Formula, Symmetry, System, Functional, V/N [Å³/atom], measured
LiNbO3-type PbZnO3, R3c, -, r²SCANh, 12.1, -
monoclinic Li4Ni5O10, "C2/m, #12", -, DFT-r2SCAN, 8.7, -
orthorhombic Li11Mn5SbO18, "Fdd2, #43", -, r²SCAN+U, 8.7, -
cubic WFe2Be, "Fm-3m, #225", -, DFT-PBE, 11.3, -
cubic Th6Mn23, "Fm-3m, #225", -, DFT-r2SCAN, 18.3, volume 16.93 Å³/atom (diffraction)
monoclinic BiSbF8, "P21/m, #11", -, r²SCAN+D4, 14.5, -
tetragonal Hf2Zr2Zn3, "I4/mmm, #139", -, DFT-r2SCAN, 18.8, -
BaPtGe, P213, -, DFT-PBE, 26.6, volume 25.59 Å³/atom (diffraction)
fluorite-type niobium dihydride, -, -, DFT-r2SCAN, 7.8, volume 7.92 Å³/atom (diffraction)
monoclinic Na2PbTiO4, "C2, #5", spin polarisation off, DFT-r2SCAN, 15.3, -
cubic Fr2RbCoF6, "Fm-3m, #225", -, r²SCAN+U, 19.9, -
cubic NaSrHfNbO6, "F-43m, #216", -, DFT-r2SCAN, 13.2, -
tetragonal KRuIrSb2, "P4/nmm, #129", -, DFT-r2SCAN, 25.5, -
KTlS2, I-4m2, -, HSEsol, 26.2, -
TeClF5, P-1, -, r²SCAN+D4, 17.4, -
triclinic RuBr2Cl6, "P-1, #2", -, DFT-r2SCAN, 30.1, -
LiTmTe2, I-42d, -, r²SCAN+rVV10, 35.6, -
monoclinic tungsten(VI) chloride (WCl6), "Cm, #8", -, r²SCAN+D4, 26.4, WCl6 (R-3): volume 25.50 Å³/atom (diffraction)
orthorhombic KNaCr2Te4, "Imma, #74", -, DFT-r2SCAN, 27.6, -
monoclinic FeNbI7, "Cm, #8", -, r²SCAN+U, 45.1, -
tetragonal Cs2PtCl5, "P4/mmm, #123", -, DFT-r2SCAN, 33.6, -
tetragonal K4Li2HgS4, "I4/mmm, #139", -, r²SCAN+rVV10, 26.5, -
cubic AlTi3CN3, "Pm-3m, #221", -, DFT-r2SCAN, 9.4, -
GaIrI6, F222, -, r²SCAN+D4, 34.6, -